First-principles data

Calculations on gallium orthoarsenate (C2221) with r2SCAN meta-GGA yield an atomic volume of 14.8 Å3/atom. Experimentally, GaAsO4 (P3121) has a volume of 13.61 Å³/atom (173 K, diffraction). With r2SCAN+rVV10, we obtain for zinc orthostannate (P4122) an atomic volume of 11.5 Å3/atom. With HSE06 hybrid DFT, we obtain for GeS4Zn2 (I-4) an atomic volume of 21.0 Å3/atom. Calculations on AgCdGaTe3 (C2221) with HSE06 hybrid DFT yield an atomic volume of 32.3 Å3/atom. With r2SCAN+rVV10, we obtain for antifluorite dipotassium oxide an atomic volume of 21.1 Å3/atom. Experimentally, it has a volume of 22.22 Å³/atom (diffraction). Calculations on chalcopyrite ZnGeP2 (I-42d) with r2SCAN meta-GGA yield an atomic volume of 19.9 Å3/atom. When ZnGeP2 (I-42d) is measured, the volume is 20.05 Å³/atom (diffraction). With r2SCAN+rVV10, we obtain for Cd2Te3Zn (Cc) an atomic volume of 32.3 Å3/atom. With r2SCAN meta-GGA, we obtain for BaSn2P2 (R-3m) an atomic volume of 27.9 Å3/atom. Calculations on MgSi8Sr3 (R32) with r2SCAN meta-GGA yield an atomic volume of 22.4 Å3/atom. With HSE06+D3, we obtain for AsIn2P (I-42d) an atomic volume of 26.0 Å3/atom. Calculations on BaCl4Zn (Pnna) with HSE06 hybrid DFT yield an atomic volume of 29.5 Å3/atom. Experimentally, BaCl4Zn (Pbcn) has a volume of 28.37 Å³/atom (diffraction). With r2SCAN meta-GGA, we obtain for As5ThY4 (Immm) an atomic volume of 25.2 Å3/atom.